Calculated properties

1. AlIn4N2Sb3 (11-20) surface (R3m, rhombohedral), 4.1 Å thick layer: PBE electron affinity 3.9 eV
2. Mo (molybdenum): SCAN D(E) averaged from about 0.4 eV below to about 0.4 eV above E_F 0.565 states/eV per atom, intraband plasma frequency ω_p (isotropic average) 8.903 eV, (ρλ)_avg over directions 6.100 10⁻¹⁶ Ω m² [measured: plasma energy 5.78 eV (from infrared Drude fit, optical); Mo (Im-3m): product of resistivity and mean free path 6.2 10⁻¹⁶ Ω m² (film, 295 K, by Fuchs' model, Fuchs-Sondheimer fit of resistivity against thickness)]
3. BaTaS3 (P63/mmc), Nb substituting for Ta, 16.7% Nb: r2SCAN (remark: doubtful) D(E) averaged from about 0.4 eV below to about 0.4 eV above E_F 0.227 states/eV per atom
4. SrTiO3 (strontium titanate) (R3m, rhombohedral): rigid-ion Morse (force field) (remark: doubtful) V/N 12 A^3/atom [measured: SrTiO3 (Pm-3m): volume 11.91 Å³/atom (diffraction)]
5. TiMoN2 (titanium molybdenum nitride) (P-6m2, hexagonal): PBE D(E) averaged from about 0.4 eV below to about 0.4 eV above E_F 0.504 states/eV per atom
6. SnGe2SeTe2 (Cm, monoclinic), indium at the germanium position (In_Ge) (site 1 of 2), sublattice concentration 1/8: PBEsol computed energy of the lowest unoccupied state relative to the highest occupied state 0.000 eV
7. SbI3Cl3F5 (P1, triclinic): PBE+D3(BJ) (remark: doubtful: the cell and its end members may not have kept one structure) ΔH_mix relative to SbI3Cl8 (P-1) and SbI3F8 (P-1) 40.90 meV atom⁻¹
8. LiPd intermetallic (P-6m2, hexagonal), (11-20)-oriented surface, 5.5 Å thick layer: PBEsol (remark: doubtful) D(E) averaged from about 0.2 eV below to about 0.2 eV above E_F 0.391 states/eV per atom
9. alpha-lithium aluminate, neutral lithium interstitial (Li_i), periodic cell with 52 atoms: PBEsol greatest distance moved by any host atom 0.438 angstrom
10. HfNbC2 (hafnium niobium carbide) (P4/mmm, tetragonal), neutral hafnium-on-niobium antisite (Hf_Nb), periodic cell with 32 atoms: PBEsol D(E) averaged from about 0.4 eV below to about 0.4 eV above E_F 0.266 states/eV per atom
11. Cu3AgBr4 (P-43m): PW91 (remark: doubtful: it includes the strain energy of another functional's geometry) ΔH_mix relative to AgBr (F-43m) and CuBr (F-43m) 8.141 meV atom⁻¹
12. Rb2Pt3S4 (rubidium platinum sulfide) (Fmmm, orthorhombic): PBEsol average ε_∞ 6.436, directionally averaged long-wavelength refractive index 2.537